DFT results

| Formula | Symmetry | Case | Functional | Remark | Electron work function [eV] | measured |
|---|---|---|---|---|---|---|
| PbBi | - | (001) thin film, ~13 Å thick, outermost Pb replaced by Ge | DFT-PBEsol | - | 4.41 | - |
| Hf3Se5S | - | arsenic replacing sulfur (As_S) in a sheet, on 1 of 4 sublattice sites | DFT (LDA) | doubtful | 6.04 | - |
| B2 NiAl | Pm-3m | (110) surface, 10.1 Å film | DFT-PBE | - | 4.58 | work function 4.81 eV (CsCl structure (B2), (110) face, photoemission low-energy cutoff) |
| HfZr2N3 | Immm | (001) surface, 19.3 Å film | DFT-PBEsol | - | 2.93 | - |
| SrSnP | - | (100) thin film, ~9 Å thick, indexed on the ordered crystal's axes | DFT-PBEsol | - | 3.38 | - |
| dizirconium silicide(101) surface | I4/mcm, tetragonal | 6.2 Å thick layer | DFT-PBE | - | 3.26 | - |
| ordered Ga0.2Al0.8(001) surface | C2/m, monoclinic | 12.1 Å thick layer | DFT-PBEsol | - | 4.13 | - |
| TiTaAl4 | P2/m | (100) surface, 6.0 Å film | DFT (LDA) | - | 4.41 | - |
| lanthanum ditelluride(100) surface | Pma2, orthorhombic | 15.8 Å thick layer | DFT-PBEsol | - | 4.39 | - |
| hexagonal nickel(II) sulfide(10-10) surface | - | 11.9 Å thick layer | DFT-PBE | - | 5.38 | - |
| IrAl3(11-20) surface | P6_3/mmc, hexagonal | 4.3 Å thick layer | DFT-PBEsol | - | 4.63 | - |
| fcc copper(110) surface | - | 7.6 Å thick layer | DFT-PBE | - | 4.25 | work function 4.5 eV (single crystal, (110) face, angle-resolved photoemission) |
| ordered Ta0.25Nb0.75C(11-20) surface | R-3m, rhombohedral | 6.3 Å thick layer | DFT-r2SCAN | - | 4.00 | - |
| HfVO4(100) surface | P-42_1m, tetragonal | 4.7 Å thick layer | DFT-PBEsol | - | 4.67 | - |
| Ni2Cu3(001) surface | C2/m, monoclinic | 8.0 Å thick layer | DFT-PBE | - | 4.46 | - |
| CdI2-type iron(II) bromide | - | 2D form, 1-layer-thick film | rVV10 | - | 5.43 | - |
| InBAs2 | P3m1 | (11-20) surface, 5.6 Å film | DFT-PBEsol | - | 4.89 | - |
| TlIn(11-20) surface | R-3m, rhombohedral | 8.7 Å thick layer | revPBE | - | 3.20 | - |
| fluorite-type nickel disilicide(111) surface | - | 6.2 Å thick layer | DFT-PBEsol | - | 4.57 | NiSi2 (Fm-3m): work function 5.03 eV |
| RuRhAl2 | - | (110) thin film, approximately 10 Å thick | vdW-DF-cx | - | 4.69 | - |
| VNbN2 | P3m1 | (11-20) surface, 9.3 Å film | DFT-PBEsol | - | 3.91 | - |
| ordered Mg0.5Zn0.5H2O2 | - | neutral hydrogen vacancy (V_H) (site 1 of 2) in a sheet, simulation box of 20 atoms | DFT-PBE | doubtful | 4.55 | - |
| AuCd(11-20) surface | P-6m2, hexagonal | 10.6 Å thick layer | PBE+D3 | - | 4.26 | - |
| silver(11-20) surface | R-3m, rhombohedral | 7.2 Å thick layer | DFT-PBEsol | doubtful: the k-mesh, or the interpolation on it, may be too coarse | 4.26 | Ag (Fm-3m): work function 4.7 eV (photoelectric) |
| AgFeAs(001) surface | P4/nmm, tetragonal | 18.3 Å thick layer | DFT-PBE | doubtful | 3.52 | - |
| ZrPtSe3Te | Cm, monoclinic | 2D form, N = 2 layers | PBE+D3(BJ) | doubtful | 4.57 | - |
| In6Al(100) surface | C2/m, monoclinic | 5.8 Å thick layer | PW91 | - | 3.97 | - |
| thallium gallium disulfide | P3m1, trigonal | 2D form, N = 4 layers | PBEsol+D3 | doubtful | 6.45 | - |
| copper(II) selenide(110) surface | F-43m, cubic | 7.6 Å thick layer | PBE+D3 | - | 5.52 | - |
| NiFe | - | (001) thin film, parent-cubic {110} orientation, with a thickness of about 9 Å | DFT-PBE | - | 4.27 | - |
| rutile vanadium dioxide(100) surface | - | 11.4 Å thick layer | DFT-PBEsol | doubtful | 5.78 | VO2 (P21/c): work function 4.81 eV |
| Co2C | Pnnm | (100) surface, 6.5 Å film | DFT-PBEsol | - | 4.73 | - |